DFT results

Compound	Space group	System	Functional	Result	experiment
Ba2AgAu4Zn3	P-4m2	-	r2SCAN meta-GGA	D(E_F) 0.41 per eV per atom	-
MnAsO4	Cmmm	-	r2SCAN+U	volume 10.1 Å³/atom	MnAsO4 (P21/c): volume = 11.89 Å³/atom (293 K, diffraction)
RuSi64	P-43m	-	r2SCAN meta-GGA	conduction-band effective mass 0.84 m_0	-
La3RuC4	C2/m	-	r2SCAN meta-GGA	maximum ρλ over the transport axes 38.2 ×10⁻¹⁶ Ω m²	-
NaBa3Eu3Si6O20	Ama2	Mössbauer hyperfine parameters of 151Eu	r2SCAN meta-GGA	⟨δ⟩ relative to EuF3 1.5 mm/s	-
Rh2CdGa	P4/mmm	-	r2SCAN meta-GGA	volume 14.8 Å³/atom	-
Bi(TeO3)F	P21/m	-	r2SCAN meta-GGA	EFG V_zz (Bi) -32.1 ×10²¹ V/m²; EFG asymmetry parameter η at the Bi site 0.73; absolute value of eQV_zz/h at the bismuth nucleus 328 MHz; frequency of the uppermost Bi NQR line 52.2 MHz; EFG V_zz (Te) -45.6 ×10²¹ V/m²; EFG asymmetry parameter η at the Te site 0.06	-
SrNbVO6	P3	-	HSE06 hybrid DFT	computed bandgap energy 4.39 eV	-
Y2Rh5Zn2In	P4/mbm	-	r2SCAN meta-GGA	number of electrons in occupied 5s states per In atom 1.1; indium 5s band centre (filled states only, Fermi level at zero) -6.04 eV; number of electrons in occupied 5p states per In atom 2.1; indium 5p band centre (filled states only, Fermi level at zero) -2.83 eV	-
double perovskite Ca2AlTaO6	-	-	r2SCAN meta-GGA	electron effective mass at 13° from the normal to the ab plane 1.4 m_0; b-axis electron effective mass 2.1 m_0; effective electron mass at 13° to the a direction 2.4 m_0	-
TiCrMn2	P4/mmm	-	r2SCAN meta-GGA	EFG V_zz (Ti) 1.51 ×10²¹ V/m²; EFG asymmetry parameter η at the Ti site 0.00; absolute value of eQV_zz/h at the titanium nucleus 9.00 MHz; frequency of the uppermost Ti NQR line 1.93 MHz; EFG V_zz (Cr) -1.65 ×10²¹ V/m²; EFG asymmetry parameter η at the Cr site 0.00	-
Ca2PbUS6	R3	-	r2SCAN+rVV10 shifted to the HSE06 gap	ordinary refractive index at 589 nm 3.43; n (E ∥ c, λ = 589 nm) 3.21	-
Tl2AcScTe4	P2/m	-	HSE06 hybrid DFT	computed min. direct gap 1.05 eV; computed E_g^SOC 0.66 eV; computed spin-orbit-corrected direct band-gap energy 0.92 eV	-
Sr7Mn4O15	P2_1/c	-	r2SCAN meta-GGA	minimum magnon velocity v_min 3.7 km s⁻¹	-
Ra2MnUO6	Fm-3m	-	r2SCAN+U	nearest-neighbour bond length d(U–O) 2.09 Å; nearest-neighbour bond length d(Mn–O) 2.20 Å; nearest-neighbour bond length d(Ra–O) 3.04 Å	-
C10H10N4PtS4	P-1	-	HSE06 hybrid DFT	computed bandgap energy 0.90 eV	-